Calculated properties

zinc-blende ZnS by PET-MAD-S 1.6+D3(BJ) (machine-learned potential) => atomic volume 19.3 Å³ per atom; vs experiment: volume = 19.78 Å³/atom (diffraction)
AuAg<sub>3</sub>In<sub>2</sub> [P-6m2, no. 187], under an applied pressure of 8 GPa by GGA-PBE => computed band gap E<sub>g</sub> 0.00 eV
Mn2Pt3Ni3 [P4mm], +1% uniaxial strain along [100] by GGA-PBEsol => density of states within about 0.2 eV of the Fermi energy 1.010 states/eV per atom, spin polarization near E<sub>F</sub> 17.18 %, largest atomic spin magnetic moment 3.421 μ_B, E(ε) − E(0) 0.766 meV/atom, applied uniaxial stress (σ > 0 for tension) 1.810 GPa
PdNiAg<sub>2</sub> [Pmmm, no. 47], +1.6% biaxial strain parallel to (010), zero out-of-plane strain by GGA-PBEsol => density of states within about 0.2 eV of the Fermi energy 1.024 states/eV per atom, spin polarization near E<sub>F</sub> -60.50 %, largest atomic spin magnetic moment 0.464 μ_B, E(ε) − E(0) 7.161 meV/atom, mean in-plane stress (negative in compression) 4.597 GPa
PdSb<sub>3</sub> [Im-3, no. 204] by SevenNet-0 (machine-learned potential) => atomic volume 27.0 Å³ per atom
m-hafnium dioxide, +1.5% (001) biaxial strain by GGA-PBEsol => E(ε) − E(0) 6.543 meV/atom, mean in-plane stress (negative in compression) 6.349 GPa
PtNi6Al [P4/mmm] by PET-OMat-S (machine-learned potential) => elastic modulus C<sub>44</sub> 117.8 GPa, Voigt-Reuss-Hill Poisson ratio ν<sub>VRH</sub> 0.313, polycrystalline longitudinal elastic wave velocity v<sub>l</sub> 5.471 km/s, isotropic aggregate V<sub>S</sub> 2.853 km/s, θ<sub>D</sub> from elastic constants 418.9 K
Ga<sub>5</sub>Al<sub>3</sub>N<sub>8</sub> [Cm, no. 8], +2.4% biaxial strain parallel to (001), zero out-of-plane strain by GGA-PBE => mean nearest-neighbour distance 1.951 Å, min. N–1NN distance 1.920 Å, d<sub>max</sub> from N to its first coordination shell 2.016 Å